Within GGA-PBEsol, trigonal CoAgCu2Al6 (P3m1, No. 156) is found to have a computed Eg of 0.00 eV. cubic HfOS (P213, No. 198) (+1.5% equibiaxial strain in (001)) was studied in PBE0@PBE, where its computed Eg equals 4.69 eV. Sc2InAl2N5 (Immm) (-3% uniaxial strain along [100]) was studied in GGA-PBEsol, where its computed Eg equals 1.12 eV. Sr2Pd4As2SbP (P4mm) (+2.4% biaxial strain in the (100) plane, other dimensions held) was studied in rSCAN, where its computed Eg equals 0.00 eV. Experiment gives GaTe0.5Se0.5 (alloy, monoclinic, C2/m) a band gap of 1.8 eV (nanostructure, photoluminescence). Within PBE0@PBE, hexagonal ordered GaTe0.5Se0.5 (P-6m2, No. 187) (under an applied pressure of 3 GPa) is found to have a computed Eg of 1.47 eV. tetragonal Zr2GeSiO8 (I-4, No. 82) was studied in GGA-PBE, where its computed Eg equals 3.88 eV. In the lab, unstrained SiO2 (phase not stated) shows a band gap of 9.0 eV (indirect). Within HSE06@PBE, α-cristobalite SiO2 (under +3.38% shear between [110] and [001]) is found to have a computed Eg of 7.37 eV. trigonal ordered NbS0.5Se1.5 (P3m1, No. 156) was studied in rev-vdW-DF2, where its computed Eg equals 0.00 eV. orthorhombic Pb2ZrSnO6 (Pmm2, No. 25) (-0.5% equibiaxial strain in (001)) was studied in optB88-vdW, where its computed Eg equals 2.28 eV. Within GW (G0W0@PBE), tetragonal B3P2As (I-4m2, No. 119) (-1% uniaxial strain parallel to [100]) is found to have a computed Eg of 1.70 eV. trigonal ZnAl2 (P-3m1, No. 164) (-2% equibiaxial strain in (0001)) was studied in GGA-PBE, where its computed Eg equals 0.00 eV. rhombohedral NaLiTa2O6 (R3, No. 146) (under uniaxial strain of +1.5% in the [0001] direction, other dimensions fixed) was studied in GGA-PBE, where its computed Eg equals 3.34 eV.